{"compound": "MoAs2", "space_group": "Cmc21", "system": "at 12 GPa", "method": "DFT (r2SCAN)", "atomic volume [Å³ per atom]": 16.0, "experimental value": "MoAs2 (C2) at ambient pressure: volume 16.77 Å³/atom (diffraction)"}
{"compound": "thallium gallium ditelluride", "space_group": "Ama2", "method": "HSEsol", "computed min. direct gap [eV]": 1.310, "hole eff. mass (directional harmonic avg.) [m_0]": 0.764, "experimental value": "TlGaTe2 (I4/mcm): hole mass 0.73 m_e (Hall effect analysis)"}
{"compound": "Mg₂Ti₄CN", "space_group": "P3̄m1", "system": "ε_[0001] = -3%, uniaxial", "method": "PET-OMAD-S (machine-learned potential)", "E(ε) − E(0) [meV per atom]": 6.415, "uniaxial normal stress (compression negative) [GPa]": -4.915}
{"compound": "CO2", "space_group": "Pa-3", "system": "at 2 GPa", "method": "HLE17", "remark": "doubtful", "hole eff. mass (directional harmonic avg.) [m_0]": 4.955}
{"compound": "Pd₂Si₅GeP₄", "space_group": "P1", "system": "under uniaxial strain of -4.5% in the [010] direction, other dimensions fixed", "method": "PBEsol0", "computed bandgap [eV]": 1.15}
{"compound": "HfTaSnS6", "space_group": "P3m1", "system": "on the lattice of HfTaSnSe6", "method": "DFT-LDA", "density of electronic states g(E) within roughly 0.2 eV on either side of the Fermi level [states/eV per atom]": 0.303}
{"compound": "Al₃B₂N₃As₂", "space_group": "R3m", "method": "PET-MAD-S 1.6 (machine-learned potential)", "remark": "without LO-TO splitting", "maximum zone-center phonon frequency (no LO-TO splitting) [cm^-1]": 971}
{"compound": "titanium vanadium boride (Ti₃VB₄)", "space_group": "Cm", "system": "ε_[100] = +1.5%, uniaxial", "method": "hybrid DFT (HSE06)", "density of electronic states g(E) within roughly 0.2 eV on either side of the Fermi level [states/eV per atom]": 0.302}
{"compound": "Li-Ti-Co-Sn compound LiTiCoSn", "space_group": "F4̄3m", "method": "DFT-LDA", "hole eff. mass (directional harmonic avg.) [m_0]": 1.321, "G_VRH [GPa]": 81.74, "aggregate Young's modulus Y (VRH) [GPa]": 206.8, "elastic constant C11 [GPa]": 239.3, "elastic constant C12 [GPa]": 100.0}
{"compound": "HfZrTi₂Nb₄Ge₄", "space_group": "Amm2", "method": "TM", "computed bandgap [eV]": 0.00}
{"compound": "barium potassium bismuth telluride (BaKBiTe₃)", "space_group": "P2₁/m", "system": "cell parameters taken from BaAgBiTe₃", "method": "hybrid DFT (HSE06)", "computed min. direct gap [eV]": 0.943}
{"compound": "RuCo2Ni", "space_group": "Cm", "system": "+4.5% biaxial strain in the (010) plane", "method": "OFR2", "total magnetic moment per atom [μ_B/atom]": 1.09}
{"compound": "potassium ytterbium bromide (KYbBr₃)", "space_group": "Pm3̄m", "system": "(111)-plane biaxial strain: +1.5%", "method": "MACE-MPA-0 (machine-learned potential)", "atomic volume [Å³ per atom]": 37.6}
{"compound": "aluminium(II) oxide", "space_group": "P4₁2₁2", "system": "cell parameters taken from GaO", "method": "HLE17", "remark": "doubtful", "hole eff. mass (directional harmonic avg.) [m_0]": 2.882}
{"compound": "Mn3AuN", "space_group": "P-4m2", "system": "+3% biaxial strain in the (110) plane", "method": "SCAN", "reflectivity at 589 nm [%]": 48.06, "refractive index at a wavelength of 589 nm": 2.524, "imaginary refractive index (589 nm)": 2.650, "refractive index at a wavelength of 193 nm": 1.637, "imaginary refractive index (193 nm)": 1.905}
{"compound": "CuMg5", "space_group": "P4/mmm", "method": "SevenNet-0 (machine-learned potential)", "atomic volume [Å³ per atom]": 20.4}
{"compound": "B₄N₃P", "space_group": "Amm2", "method": "PET-OMat-S (machine-learned potential)", "Debye temperature from elastic constants [K]": 1394}
{"compound": "Au2Ga2S3Te", "space_group": "C2", "method": "MACE-MPA-0 (machine-learned potential)", "remark": "without LO-TO splitting", "maximum zone-center phonon frequency (no LO-TO splitting) [cm^-1]": 289}
{"compound": "Ag-Cu compound Ag₆Cu", "space_group": "C2/m", "system": "under +3.6% shear between [100] and [010]", "method": "EAM (force field)", "E(ε) − E(0) [meV per atom]": 3.088, "τ_shear [GPa]": 1.695}
{"compound": "CoAl8", "space_group": "I4/mmm", "method": "DFT-LDA", "density of electronic states g(E) within roughly 0.2 eV on either side of the Fermi level [states/eV per atom]": 0.540}
{"compound": "AlV₃C₂N₂", "space_group": "P6̄m2", "method": "hybrid DFT (HSE06)", "total magnetic moment per atom [μ_B/atom]": 0.34}
{"compound": "W-Co-Ni compound W₂Co₃Ni₃", "space_group": "R32", "method": "DFT (r2SCAN)", "ΔEf [eV/atom]": 0.11}
{"compound": "C₂H₆Mg", "space_group": "P2₁/c", "method": "r2SCAN+D3(BJ)", "ρ_calc [g/cm^3]": 1.206, "⟨dNN⟩ [Å]": 1.216, "lattice constant a [Å]": 6.763, "b [Å]": 7.451, "cell length c [Å]": 6.524, "lattice parameter β (conventional cell) [deg]": 114.4}
{"compound": "Cs₂SiS₃", "space_group": "C2/m", "method": "HSE12s", "computed bandgap [eV]": 4.05}
{"compound": "Mg-Y-Cu compound MgYCu₂", "space_group": "Fm3̄m", "method": "DFT (PBEsol)", "lowest zone-centre optic mode frequency (negative when imaginary) [cm^-1]": 83.74}
{"compound": "titanium zinc silicide (Ti₅ZnSi₂)", "space_group": "I4/mmm", "method": "PET-OMAD-S (machine-learned potential)", "K0 [GPa]": 117}
{"compound": "Au2GeS3", "space_group": "Imm2", "method": "DFT (PBEsol)", "atomic volume [Å³ per atom]": 21.6}
{"compound": "Ca-Cu-Au-Sn compound CaCuAuSn₂", "space_group": "P1̄", "method": "DFT (PBEsol)", "density of electronic states g(E) within roughly 0.4 eV on either side of the Fermi level [states/eV per atom]": 0.384, "ΔE vs. P2/c order [meV per atom]": -2.528}
{"compound": "CaV₂O₂F₈", "space_group": "C2/m", "system": "under 1 GPa", "method": "rev-vdW-DF2", "atomic volume [Å³ per atom]": 13.5}
{"compound": "Nb2As2P", "space_group": "Cm", "method": "hybrid DFT (HSE06)", "computed bandgap [eV]": 0.00}
{"compound": "TiAl7", "space_group": "Fm-3m", "system": "+2% biaxial strain in the (001) plane", "method": "WC", "atomic volume [Å³ per atom]": 16.3}
{"compound": "InGa₂BSb₄", "space_group": "P4̄m2", "method": "DFT (PBEsol)", "remark": "without LO-TO splitting", "maximum zone-center phonon frequency (no LO-TO splitting) [cm^-1]": 454}